DFT results

vdW-DF-cx run on Mo1 P1 (P63/mmc) finished: V/N = 17.4 Å³/atom; vs expt.: Mo1 P1 (P-6m2): volume 14.35 Å³/atom (diffraction)
r2SCAN run on HgTe (F-43m) finished: V/N = 35.6 Å³/atom; vs expt.: volume 34.01 Å³/atom (diffraction)
r2SCAN run on Al5 Cd3 (P2/m) finished: V/N = 18.8 Å³/atom
PBE+D3(BJ) run on Hf3 Se8 Ta2 Te2 (P3m1) finished: V/N = 23.6 Å³/atom
LDA run on CoPdSi2 (Pmc21) finished: V/N = 12.7 Å³/atom
PBEsol run on Au1 Cu2 Sn1 (F-43m) finished: V/N = 15.7 Å³/atom
PBE run on Ni2 Rh1 Ti1 (P63/mmc) finished: V/N = 12.7 Å³/atom
SevenNet-l3i5 (machine-learned potential) run on C1 P1 Ti4 (I-4m2) finished: V/N = 15.1 Å³/atom
PET-OMat-S (machine-learned potential) run on Cs1 I3 Pb1 (P4/mbm) finished: V/N = 50.7 Å³/atom; vs expt.: Cs1 I3 Pb1 (Pnma): volume 47.46 Å³/atom (295 K, diffraction)
rigid-ion Morse (force field) run on O9 Sr3 Ti2 Zr1 (P4/mmm), ε_biax = +0.8% in the (001) plane finished: V/N = 13.1 Å³/atom
Stillinger-Weber (force field) run on zincblende ZnS (F-43m), pressure: 6 GPa finished: V/N = 18.8 Å³/atom; vs expt.: ZnS (F-43m) at ambient pressure: volume 20.51 Å³/atom (diffraction)
MACE-MPA-0 (machine-learned potential) run on ordered In0.5Al0.5P0.5As0.5 (Pmm2), ε_biax = -1.5% in the (001) plane finished: V/N = 24.5 Å³/atom